Experimentally, undoped InN (P63mc) has a band gap of 0.7 eV (photoluminescence). With HSE06, we obtain for a selenium substitutional on indium in indium nitride (InN) (1/24 substitution) a calculated largest eigenvalue gap in the neighborhood of the Fermi level of 0.576 eV and a calculated highest occupied to lowest unoccupied eigenvalue gap of 0.000 eV.

With PBEsol, we obtain for a neutral vanadium-on-hafnium antisite (site 1 of 2) in VHf₄C₅ (I4/mmm) (pure-element reservoirs, 50-atom supercell) a formation enthalpy of 1.22 eV.

Calculations on Pt₂WMg (P4/mmm) with HSE06 yield a density of states within about 0.4 eV of the Fermi energy of 0.394 states/eV per atom.

With HSEsol, we obtain for the (112̄0) AlSiCN surface (P3m1) (thickness t = 9.3 Å) a calculated minimum direct energy gap of 3.374 eV.

With optB88-vdW, we obtain for the (010) Li₅NBr₂ surface (Immm) (thickness t = 12.0 Å) a CBM depth below vacuum of 2.14 eV.

Calculations on the (110) CdAg₂SiS₂Se₂ surface (Fmm2) (thickness t = 14.1 Å) with PBEsol yield a surface energy σ of 0.59 J/m2.

Calculations on MnBa₂B₂O₆ (C2/m) with HISS (remark: not the ground state) yield a maximum local spin moment of 4.487 μB.

Calculations on a neutral S vacancy (site 1 of 5) in MgZn5S5Se (P3m1) (36-atom cell) with HSE06 yield a calculated largest eigenvalue gap in the neighborhood of the Fermi level of 2.675 eV and a calculated highest occupied to lowest unoccupied eigenvalue gap of 2.675 eV.

With r²SCAN, we obtain for a neutral cadmium vacancy (site 2 of 2) in Zn₃Cd₂Mg₂O₇ (R3m) (42-site supercell) an average outward breathing displacement of the defect's nearest neighbours of 0.046 Å and a maximum atomic displacement in the host lattice of 0.123 Å.

In the lab, Ta2Zn3O8 (C2/c) shows a band gap of 4.5 eV (powder, UV-Vis diffuse reflectance). Calculations on Ta₂Zn₃O₈ (C2/c) with HSE06 yield a calculated largest eigenvalue gap in the neighborhood of the Fermi level of 5.407 eV and a calculated highest occupied to lowest unoccupied eigenvalue gap of 5.407 eV.

With PBEsol, we obtain for CaSrGeO₄ (Cmcm) (remark: doubtful: it relaxed to a cell whose proportions differ from the given one's by over 8%) an average volume per atom of 12.3 Å³/atom.

Calculations on the (110) Ru₃Ti₂Y surface (P4/mmm) (thickness t = 6.6 Å) with BLYP (remark: doubtful: it includes the strain energy of another functional's geometry) yield a surface energy σ of 1.55 J/m2.

Calculations on a (010) thin film of Cu₅Rh (thickness of about 7 Å, with substitution of the outermost Cu by Ag) with HSE12s yield an electron work function of 4.38 eV.

With HSE06, we obtain for V₅TiSb₂ (P4̄m2) a density of states within about 0.4 eV of the Fermi energy of 0.628 states/eV per atom.

With MS-B86bl, we obtain for a free-standing 2D crystal of TiWZr₂Te₈ (C2/m) (thickness of 2 layers) a density of states within about 0.2 eV of the Fermi energy of 0.580 states/eV per atom.

With optB86b-vdW, we obtain for SnTi₄Te₈ (R3̄m) a calculated highest occupied to lowest unoccupied eigenvalue gap of 0.000 eV.